With SevenNet-0 (machine-learned potential), we obtain for tetragonal Ba$_{2}$O$_{6}$PbRu (P4/mmm, #123) a mean atomic volume of 15.3 Å^3/atom.
Calculations on cubic ZnZr (Pm-3m, #221) with PET-OMat-S (machine-learned potential) yield a mean atomic volume of 18.6 Å^3/atom. In experiments on it, the volume is 18.56 Å³/atom (diffraction).
With DFT-PBE, we obtain for In2PSb (P4/mmm) a mean atomic volume of 25.7 Å^3/atom.
With DFT-PBE, we obtain for orthorhombic CNTi$_{2}$ (Imm2, #44) a mean atomic volume of 10.3 Å^3/atom.
With DFT-PBE, we obtain for trigonal AlN$_{2}$Sc (P-3m1, #164) a mean atomic volume of 10.0 Å^3/atom.
Calculations on BiTe (P-3m1) with PBE+D3 yield a mean atomic volume of 34.8 Å^3/atom. In experiments on it, the volume is 33.94 Å³/atom (diffraction).
With DFT-PBEsol, we obtain for InS$_{2}$Tl-III (ε$_{biax}$ = +1% in the (11-20) plane) a mean atomic volume of 23.5 Å^3/atom. In experiments on unstrained InS2Tl (P63/mmc), the volume is 23.63 Å³/atom (diffraction).
With DFT-PBE, we obtain for orthorhombic GeO$_{4}$Zr (P2$_{1}$2$_{1}$2, #18) a mean atomic volume of 11.1 Å^3/atom. In the lab, GeO4Zr (I41/a) shows a volume of 10.41 Å³/atom (diffraction).
Calculations on monoclinic Hf$_{2}$O$_{8}$PbSi (P2, #3) with CHGNet 0.3.0 (machine-learned potential) yield a mean atomic volume of 11.6 Å^3/atom.
With PET-MAD-S 1.6 (machine-learned potential), we obtain for rhombohedral C$_{2}$HfTa (R-3m, #166) a mean atomic volume of 11.7 Å^3/atom.
Calculations on calcite-type BGaO$_{3}$ (R-3c, #167) with DFT-PBEsol yield a mean atomic volume of 8.6 Å^3/atom. Experimentally, it has a volume of 8.53 Å³/atom (100 K, diffraction).
Calculations on InAl (R-3m) with DFT-PBEsol yield a mean atomic volume of 21.1 Å^3/atom.
With PW91, we obtain for orthorhombic O$_{8}$Ti$_{2}$VW (Pmmm, #47) (uniaxial strain ∥ [100]: -0.5%) a mean atomic volume of 10.8 Å^3/atom.
With DFT-PBE, we obtain for tetragonal Fe$_{2}$NNiO (I4mm, #107) a mean atomic volume of 10.2 Å^3/atom.
With PET-OMat-S (machine-learned potential), we obtain for trigonal Cu$_{2}$Ni$_{6}$PdSn$_{3}$ (P-3m1, #164) (ε$_{biax}$ = -1.5% in the (0001) plane) a mean atomic volume of 13.3 Å^3/atom.
With MACE-MPA-0 (machine-learned potential), we obtain for hexagonal Al$_{3}$Hf$_{3}$Ta$_{2}$ (P6$_{3}$/mcm, #193) a mean atomic volume of 18.7 Å^3/atom.
Calculations on hexagonal Ge$_{3}$Zr$_{5}$ (P6$_{3}$/mcm, #193) (uniaxial strain ∥ [0001]: +2%) with DFT-PBE yield a mean atomic volume of 20.5 Å^3/atom.
With MS2, we obtain for bcc Sb a mean atomic volume of 25.4 Å^3/atom. As measured, Sb (R-3m) has a volume of 30.21 Å³/atom (299 K, diffraction).
With GFN1-xTB (tight binding), we obtain for monoclinic CN$_{5}$Ti$_{6}$ (C2/m, #12) a mean atomic volume of 9.3 Å^3/atom.
With DFT-PBE, we obtain for elpasolite Cs2NaBiF6 (Fm-3m) a mean atomic volume of 20.4 Å^3/atom. As measured, Cs2NaBiF6 (Fm-3m) has a volume of 19.40 Å³/atom (diffraction).
Calculations on monoclinic HfIrPZr (Pm, #6) with DFT-PBE yield a mean atomic volume of 18.0 Å^3/atom.
Calculations on trigonal Al$_{2}$InSb$_{3}$ (P3m1, #156) with DFT (r2SCAN) yield a mean atomic volume of 31.3 Å^3/atom.
Calculations on monoclinic CdSeTeZn (Pm, #6) with SevenNet-0 (machine-learned potential) yield a mean atomic volume of 29.7 Å^3/atom.
With MACE-MPA-0 (machine-learned potential), we obtain for trigonal Co$_{5}$Ge$_{3}$Pt$_{3}$Si (P3m1, #156) a mean atomic volume of 13.3 Å^3/atom.